First-principles data

We ran optB88-vdW on L10 AlTi and found that its N(E) within ~0.4 eV of E_F is 0.849 states/eV per atom.
When orthorhombic TaTiGe2Si2 (F222) is calculated with DFT (PBEsol), the average volume per atom is 15 Å³/atom.
When half-Heusler NiLuSb is calculated with DFT (PBEsol), the unit-cell parameter a is 6.175 Å, the D_calc is 10.03 g/cc, the average nearest-neighbor distance ⟨d_NN⟩ is 2.674 Å and the smallest interatomic separation is 2.674 Å. Experimentally, it has a = 6.226 Å (295 K, powder X-ray diffraction).
We ran r²SCAN+D3(BJ) on a two-dimensional crystal of CdI2-type PtO2 (N = 2 layers) (remark: doubtful) and found that its direction-averaged hole mass m_h (harmonic mean) is 2.164 m_0.